{"formula": "monoclinic Al5Co3", "sg": "Pm", "xc": "PBE", "density of states within about 0.2 eV of the Fermi level [states/eV per atom]": 0.638}
{"formula": "WCoGe", "sg": "P-62m", "case": "on the lattice of WPdGe", "xc": "BLYP", "density of states within about 0.2 eV of the Fermi level [states/eV per atom]": 1.077, "spin polarisation near the Fermi level [%]": -25.88, "largest spin moment on one atom [μB]": 0.899}
{"formula": "NbSSe", "case": "sheet", "xc": "rSCAN", "density of states within about 0.2 eV of the Fermi level [states/eV per atom]": 0.879}
{"formula": "cubic CaB6 (calcium hexaboride)", "sg": "Pm-3m", "case": "under biaxial strain of +2.4% in the (110) plane", "xc": "PET-OMat-S+D3(BJ) (machine-learned potential)", "energy relative to the unstrained cell [meV/atom]": 9.557, "mean in-plane stress, positive in tension [GPa]": 6.171}
{"formula": "anatase titanium dioxide", "sg": "I41/amd", "xc": "PBE", "lowest optical phonon at the zone centre (negative if imaginary) [cm⁻¹]": 118.3, "mean electronic relative permittivity": 6.716, "long-wavelength refractive index (mean over directions)": 2.591, "birefringence (extraordinary less ordinary index)": -0.107, "experimental value": "electronic permittivity = 6.25 (anatase, at 600 nm), refractive index = 2.554 (anatase, at 589 nm), size of the birefringence = 0.073 (anatase, at 589 nm, uniaxial negative)"}
{"formula": "tetragonal NbP (niobium phosphide)", "sg": "I41md", "xc": "LDA", "shear modulus (Hill average) [GPa]": 114.3, "Young's modulus (Hill average) [GPa]": 290.3, "elastic constant C11 [GPa]": 356.1, "elastic constant C12 [GPa]": 174.5, "elastic constant C13 [GPa]": 141.5, "elastic constant C33 [GPa]": 283.3, "experimental value": "C11 = 350 GPa (tetragonal non-centrosymmetric, single crystal, 77 K, ultrasound pulse-echo), C33 = 280 GPa (tetragonal, 1.8 K, ultrasound pulse-echo with density)"}
{"formula": "GaSbSe2Te", "case": "nanosheet, in-plane ε_xx = ε_yy = +4.5%", "xc": "PBEsol", "remark": "doubtful", "ionization energy [eV]": 5.68}
{"formula": "orthorhombic CaF4Mg", "sg": "Cmmm", "case": "under uniaxial strain of +2.4% in the [100] direction", "xc": "PBEsol", "energy relative to the unstrained cell [meV/atom]": 3.002, "uniaxial stress, positive in tension [GPa]": 3.105}
{"formula": "rhombohedral Pb5S2SeTe2", "sg": "R3m", "xc": "PBEsol", "hole mass (harmonic mean over directions) [m_e]": 1.099}
{"formula": "SC16 gallium arsenide", "xc": "Tersoff (force field)", "volume [Å³/atom]": 20.5, "experimental value": "GaAs (F-43m): volume = 22.59 Å³/atom (diffraction)"}
{"formula": "trigonal CdPbSSe", "sg": "P3m1", "xc": "PET-MAD-S 1.6 (machine-learned potential)", "remark": "without LO-TO splitting", "top optical phonon [cm-1]": 284}
{"formula": "SnS", "sg": "Pnma", "case": "-3% biaxial strain in the (100) plane", "xc": "PBEsol", "longest distance from S to its first shell of neighbours [Å]": 2.680, "strain normal to the (100) plane [%]": 2.127}
{"formula": "monoclinic Al2CaMg2", "sg": "Cm", "xc": "PBEsol", "energy of formation [eV/atom]": -0.06}
{"formula": "GaAl2Sb3", "sg": "P3m1", "xc": "MACE-MPA-0 (machine-learned potential)", "remark": "without LO-TO splitting", "top optical phonon [cm-1]": 285}
{"formula": "orthorhombic O5PbW", "sg": "Amm2", "xc": "PBEsol", "remark": "doubtful", "hole mass (harmonic mean over directions) [m_e]": 1.687}
{"formula": "trigonal N2SbV6", "sg": "P312", "xc": "PW91", "density of states within about 0.2 eV of the Fermi level [states/eV per atom]": 0.912}
{"formula": "orthorhombic GeO8SiSn2", "sg": "Cmmm", "xc": "PBEsol", "mean electron mass [m_e]": 0.23}
{"formula": "orthorhombic Ga9Pt2Y3", "sg": "Immm", "case": "under biaxial strain of +1% in the (100) plane", "xc": "PET-MAD-S 1.6 (machine-learned potential)", "remark": "doubtful: the cell isn't fully relaxed", "energy relative to the unstrained cell [meV/atom]": -17.47, "mean in-plane stress, positive in tension [GPa]": 1.827}
{"formula": "trigonal MoSSe3W", "sg": "P3m1", "case": "under uniaxial strain of -1.5% in the [0001] direction", "xc": "LDA", "calculated smallest direct gap [eV]": 0.957}
{"formula": "delafossite CuRhO2", "sg": "R-3m", "xc": "GW (G0W0 from PBE)", "calculated band gap [eV]": 1.41, "experimental value": "band gap = 1.9 eV (3-layer polytype, powder, absorption edge in diffuse reflectance)"}
{"formula": "tetragonal BGaP2", "sg": "P-4m2", "xc": "revPBE", "remark": "without LO-TO splitting", "top optical phonon [cm-1]": 662}
{"formula": "monoclinic InNi2Sb", "sg": "P21", "case": "pressurized to 8 GPa", "xc": "PBE", "density of states within about 0.2 eV of the Fermi level [states/eV per atom]": 0.450}
{"formula": "rhombohedral C2SiTi", "sg": "R3m", "case": "under biaxial strain of +2% in the (0001) plane", "xc": "r²SCAN", "calculated band gap [eV]": 1.61}
{"formula": "antifluorite lithium sulfide", "sg": "Fm-3m", "case": "under biaxial strain of +1.2% in the (110) plane", "xc": "LDA", "calculated smallest direct gap [eV]": 3.904}
{"formula": "ZrSi2C2Sn", "sg": "P3m1", "xc": "PET-OMat-S (machine-learned potential)", "remark": "without LO-TO splitting", "top optical phonon [cm-1]": 864}
{"formula": "monoclinic BaSrTi2O6 (BST50)", "sg": "Pm", "case": "pressurized to 6 GPa", "xc": "revPBE", "remark": "doubtful: the cell may not be fully relaxed", "calculated band gap [eV]": 1.98, "experimental value": "Ba0.5Sr0.5TiO3 (alloy, Pm-3m): optical gap = 3.96 eV (film)"}
{"formula": "GeSSe", "case": "nanosheet, in-plane ε_xx = ε_yy = -1%", "xc": "HSE06+D3(BJ)", "calculated band gap [eV]": 0.53}
{"formula": "cubic AlMn2Nb", "sg": "Fm-3m", "case": "(111)-layered antiferromagnetic order", "xc": "WC", "density of states within about 0.4 eV of the Fermi level [states/eV per atom]": 1.337, "largest spin moment on one atom [μB]": 0.000}
{"formula": "tetragonal F8GeSnSr2", "sg": "P4mm", "xc": "optB86b-vdW", "remark": "doubtful: it includes the strain energy of another functional's geometry", "energy of formation [eV/atom]": -3.19}
{"formula": "cubic Na3YF6 (sodium hexafluoroyttrate)", "sg": "Fm-3m", "xc": "r²SCAN", "calculated band gap [eV]": 6.14}
{"formula": "BiScS3", "case": "sheet", "xc": "LDA", "electron affinity [eV]": 4.67}
{"formula": "orthorhombic CuNiZn2", "sg": "Pmmm", "xc": "PET-OMat-S (machine-learned potential)", "energy of formation [eV/atom]": -0.17}